Computed values

Calculations on Ga8As7Sb (space group I-42m) with r2SCAN yield a density of 5.326 g/cm³, a mean distance to the nearest neighbour of 2.467 Å, a lattice constant a of 5.729 Å, a lattice constant c of 22.88 Å and a mean distance from the Ga site to its 4 nearest neighbours of 2.480 Å. With r2SCAN, we obtain for Al₃PtCu₂ (space group P4/mmm) a density of 8.267 g/cm³, a mean distance to the nearest neighbour of 2.594 Å, a lattice constant a of 3.094 Å, a lattice constant c of 8.461 Å and a mean distance from the Cu site to its 8 nearest neighbours of 2.591 Å. With HSE06, we obtain for MgCdTe2 (space group Cm) (Cm order with 54% unlike pairs) a density of 4.713 g/cm³, a mean distance to the nearest neighbour of 2.808 Å, a lattice constant a of 15.06 Å, a lattice constant b of 9.207 Å, a lattice constant c of 10.96 Å and a β of the conventional cell of 133.3 °. Calculations on Mo₃V₂Nb₄ (space group P3̄m1) with r2SCAN yield a density of 8.715 g/cm³, a mean distance to the nearest neighbour of 2.679 Å, a lattice constant a of 4.527 Å, a lattice constant c of 8.172 Å and a mean distance from the V site to its 8 nearest neighbours of 2.749 Å. With r2SCAN, we obtain for Ru₂Ag₃NiIr (space group Cm) a density of 12.28 g/cm³, a mean distance to the nearest neighbour of 2.625 Å, a lattice constant a of 8.933 Å, a lattice constant b of 2.731 Å, a lattice constant c of 8.644 Å and a β of the conventional cell of 95.23 °. Calculations on PbTaC₂ (space group P3m1) with r2SCAN+rVV10 yield a density of 10.22 g/cm³, a mean distance to the nearest neighbour of 2.049 Å, a lattice constant a of 3.447 Å, a lattice constant c of 26.03 Å and a mean distance from the Ta site to its first shell of neighbours of 2.083 Å. With HSE06, we obtain for ordered Na₀.₈Li₀.₂I (space group R3̄m) a density of 3.728 g/cm³, a mean distance to the nearest neighbour of 3.182 Å, a lattice constant a of 4.510 Å, a lattice constant c of 55.64 Å and a mean distance from the Li site to its 6 nearest neighbours of 3.085 Å. With r2SCAN, we obtain for Ti5Mo (space group P6/mmm) a density of 5.593 g/cm³, a mean distance to the nearest neighbour of 2.672 Å, a lattice constant a of 4.585 Å, a lattice constant c of 5.468 Å and a mean distance from the Mo site to its 14 nearest neighbours of 2.926 Å. Experiment gives Hf2Si (C16, I4/mcm) a density of 11.7 g/cm³ (X-ray density). Calculations on Hf₂Si (space group Pnma) with r2SCAN yield a density of 11.23 g/cm³, a mean distance to the nearest neighbour of 2.706 Å, a lattice constant a of 7.050 Å, a lattice constant b of 3.829 Å, a lattice constant c of 8.434 Å and a shortest distance from Hf to another atom of 2.662 Å. With r2SCAN, we obtain for Al₆RhNiW₄ (space group P3̄m1) a density of 10.50 g/cm³, a mean distance to the nearest neighbour of 2.506 Å, a lattice constant a of 5.032 Å, a lattice constant c of 7.633 Å and a mean distance from the Ni site to its 6 nearest neighbours of 2.389 Å. Calculations on B₄Al₂PSb₅ (space group P3m1) with r2SCAN yield a density of 5.028 g/cm³, a mean distance to the nearest neighbour of 2.276 Å, a lattice constant a of 3.808 Å, a lattice constant c of 19.38 Å and a mean distance from the B site to its 4 nearest neighbours of 2.299 Å. With HSE06+D3, we obtain for TiSn₂S₄Se₂ (space group P3m1) a density of 4.536 g/cm³, a mean distance to the nearest neighbour of 2.546 Å, a lattice constant a of 3.629 Å, a lattice constant c of 18.34 Å and a mean distance from the Sn site to its 6 nearest neighbours of 2.602 Å. When HfSiO4 (hafnon, zircon type, I41/amd) is measured, the density is 7 g/cm³. Calculations on HfSiO₄ (space group Cmmm) with PBEsol yield a density of 7.414 g/cm³, a mean distance to the nearest neighbour of 1.848 Å, a lattice constant a of 6.329 Å, a lattice constant b of 6.501 Å, a lattice constant c of 2.945 Å and a mean distance from the Hf site to its 6 nearest neighbours of 2.049 Å. As measured, LaScSi (I4/mmm) has c = 16.051 Å (300 K, neutron powder diffraction). Calculations on LaScSi (space group I4/mmm) with PBEsol yield a density of 4.821 g/cm³, a mean distance to the nearest neighbour of 2.959 Å, a lattice constant a of 4.282 Å, a lattice constant c of 15.93 Å and a mean distance from the La site to its 13 nearest neighbours of 3.489 Å. Calculations on CdSrSSe (space group R3m) with PBEsol yield a density of 5.292 g/cm³, a mean distance to the nearest neighbour of 2.839 Å, a lattice constant a of 4.150 Å, a lattice constant c of 19.63 Å and a mean distance from the Cd site to its 6 nearest neighbours of 2.811 Å. With HSE06+D3, we obtain for C28H10F8Te4 (space group P21/c) a density of 2.606 g/cm³, a mean distance to the nearest neighbour of 1.304 Å, a lattice constant a of 6.439 Å, a lattice constant b of 5.294 Å, a lattice constant c of 37.84 Å and a β of the conventional cell of 94.67 °.